Within GGA-PBE, the (110) surface plane of Fe2PtNi (Pmmm) (t_film = 4.2 Å) is found to have a net magnetic moment μ of 1.81 μB/atom.

Within revPBE, the (110) surface of CoCu2 (I4/mmm) (6.9 Å film) is found to have a net magnetic moment μ of 0.57 μB/atom.

CoNi (Pmmn) was studied in GGA-PBEsol, where its net magnetic moment μ equals 1.19 μB/atom. As measured, CoNi (alloy, Fm-3m) has a saturation moment per atom of 1.235 μB (magnetic induction).

Fe3C (R-3c) was studied in r²SCAN, where its net magnetic moment μ equals 1.67 μB/atom. Experiment gives Fe3C (cementite, Pnma) a saturation moment per atom of 1.2 μB (291 K, average per Fe atom at 18 C).

Within r²SCAN, a sheet of 2H-VS2 (P6_3/mmc) (4 layers thick) is found to have a net magnetic moment μ of 0.32 μB/atom.

Within GGA-PBE, the (0001) surface of hcp Co (P63/mmc) (5.9 Å film) is found to have a net magnetic moment μ of 1.71 μB/atom.

Within GGA-PBEsol, a (0001) film of Fe3Sn (approximately 8 Å thick, with Si on the outermost Sn sites) is found to have a net magnetic moment μ of 1.67 μB/atom.

Within LDA, the (010) surface plane of CrTaN2 (Cm) (t_film = 4.1 Å) (remark: not the ground state) is found to have a net magnetic moment μ of 0.37 μB/atom.

NiV2O6 (C2/m) was studied in LDA, where its net magnetic moment μ equals 0.22 μB/atom.

Within LDA, the (100) surface of TiVO4 (Cmmm) (9.6 Å film) is found to have a net magnetic moment μ of 0.15 μB/atom.

Fe8Co4NiPd3 (Pmm2) was studied in optB88-vdW, where its net magnetic moment μ equals 1.79 μB/atom.

The (100) surface plane of HfCoNiSi2 (I-4m2) (t_film = 5.6 Å) was studied in GGA-PBEsol, where its net magnetic moment μ equals 0.03 μB/atom.

Within r²SCAN, Pd5Ni (P-3m1) is found to have a net magnetic moment μ of 0.45 μB/atom.

RuCoNi3Al5 (Amm2) was studied in GGA-PBEsol, where its net magnetic moment μ equals 0.07 μB/atom.

Within GGA-PBE, L10 MnGa is found to have a net magnetic moment μ of 1.24 μB/atom.

Ru2CoCuAl2 (Cmmm) was studied in GGA-PBE, where its net magnetic moment μ equals 0.25 μB/atom.

The (11-20) surface plane of NiPd (R-3m) (t_film = 6.6 Å) was studied in LDA, where its net magnetic moment μ equals 0.52 μB/atom.

The (001) surface of TiVSi4 (P2/c) (6.1 Å film) was studied in r²SCAN+rVV10, where its net magnetic moment μ equals 0.20 μB/atom.

The (111) surface plane of gamma′-TiCo3 (t_film = 6.1 Å) was studied in GGA-PBE, where its net magnetic moment μ equals 0.73 μB/atom.

Within GGA-PBE, a sheet of AgP2VSe6 (C2) (2 layers thick) is found to have a net magnetic moment μ of 0.20 μB/atom.

The (100) surface of VOTe (Cmmm) (12.8 Å film) was studied in GGA-PBE, where its net magnetic moment μ equals 0.39 μB/atom.

Within rSCAN, a (001) film of FeCo3 (roughly 8 Å in thickness, a {111} face of the cubic parent, outermost iron substituted with manganese) is found to have a net magnetic moment μ of 2.23 μB/atom.

The (110) surface plane of Ru2CoNi (Pmmm) (t_film = 4.2 Å) was studied in r²SCAN (remark: doubtful), where its net magnetic moment μ equals 0.48 μB/atom.

Within LDA, the (100) surface of CaMnSi (P4/nmm) (9.7 Å film) is found to have a net magnetic moment μ of 0.60 μB/atom.

FeCoB2 (Pmc21) was studied in GGA-PBEsol, where its net magnetic moment μ equals 0.26 μB/atom.

Within GGA-PBE, a (110) film of Mn2PdNi (about 8 Å thick (on the ordered crystal's own axes), with Cr for the outermost Mn) is found to have a net magnetic moment μ of 2.10 μB/atom.

Within AM05, the (110) surface plane of RuFe2Ni (P4/mmm) (t_film = 4.2 Å) is found to have a net magnetic moment μ of 1.77 μB/atom.

The (001) surface plane of Ni (Fm-3m) (t_film = 10.5 Å) was studied in LDA, where its net magnetic moment μ equals 0.65 μB/atom.

Within GGA-PBEsol, the (010) surface of FeNbO4 (Cmmm) (13.4 Å film) (remark: not the ground state) is found to have a net magnetic moment μ of 0.81 μB/atom.

The (110) surface of MnCo2Ni (Pmm2) (8.2 Å film) was studied in LDA, where its net magnetic moment μ equals 1.68 μB/atom.

D019 Fe3Ga (P63/mmc) was studied in GGA-PBEsol, where its net magnetic moment μ equals 1.59 μB/atom.

Mn2CoIrSi2 (Pmc2_1) was studied in LDA, where its net magnetic moment μ equals 0.84 μB/atom.